DFT results

Q: What does PET-OMat-S (machine-learned potential) give for Ac2AlInTe4 (Pm)?
A: The Hill-averaged shear modulus G<sub>H</sub> is 23.30 GPa, the modulus of elasticity (Hill average) is 58.71 GPa, the largest normal-mode wavenumber at the simulation cell's Brillouin-zone center is 260.2 1/cm, the ν (Hill average) is 0.260, the speed of sound (longitudinal, polycrystalline) is 3.218 km s⁻¹ and the transverse sound velocity v<sub>t</sub> of the polycrystalline aggregate is 1.833 km s⁻¹.

Q: What does r2SCAN meta-GGA give for Ir<sub>3</sub>Si (P4/mmm)?
A: The calculated VBM–CBM gap is 0.00 eV.

Q: What does HSE06 hybrid DFT give for YScIn2N4 (C2/m) (+1.2% biaxial strain in the (001) plane)?
A: The calculated VBM–CBM gap is 2.77 eV.

Q: What does r2SCAN+SOC give for Cd5ZnTe4Se2 (Cm) (remark: doubtful: it includes the strain energy of another functional's geometry)?
A: The formation energy per atom is -0.61 eV atom⁻¹.

Task: estimate the r2SCAN meta-GGA result for Mg<sub>2</sub>Pd<sub>3</sub>Sb (P-3m1) (+2.4% biaxial strain in the (0001) plane).
Answer: cell length a 4.655 Å, cell length c 5.467 Å, mass per unit volume 7.923 g/cm3, average distance from each atom to its closest neighbor 2.715 Å, shortest Mg nearest-neighbour distance 2.706 Å and longest center-to-vertex distance in the Mg coordination polyhedron 3.266 Å

Task: estimate the r2SCAN meta-GGA result for AgAlS2 (Pna21).
Answer: calculated VBM–CBM gap 2.67 eV
As measured, AgAlS2 (I-42d) has a band gap of 3.19 eV (the energy of the direct band-edge exciton, at 300 K, by thermoreflectance spectroscopy, on a single crystal).

Q: What does r2SCAN meta-GGA give for Ta<sub>2</sub>Co<sub>3</sub>Ni (R-3m)?
A: The mass per unit volume is 13.34 g/cm3, the average distance from each atom to its closest neighbor is 2.481 Å, the cell length a is 4.740 Å, the cell length c is 11.47 Å, the mean separation ⟨d⟩ between cobalt and its 6 closest neighbors is 2.364 Å and the mean separation ⟨d⟩ between nickel and its 6 closest neighbors is 2.350 Å.

Q: What does r2SCAN meta-GGA give for Ta3P5 (Cmcm) (+3% biaxial strain in the (010) plane)?
A: The cell length a is 5.073 Å, the unit-cell parameter b is 11.21 Å, the cell length c is 11.10 Å, the mass per unit volume is 7.341 g/cm3, the average distance from each atom to its closest neighbor is 2.446 Å and the shortest Ta nearest-neighbour distance is 2.468 Å.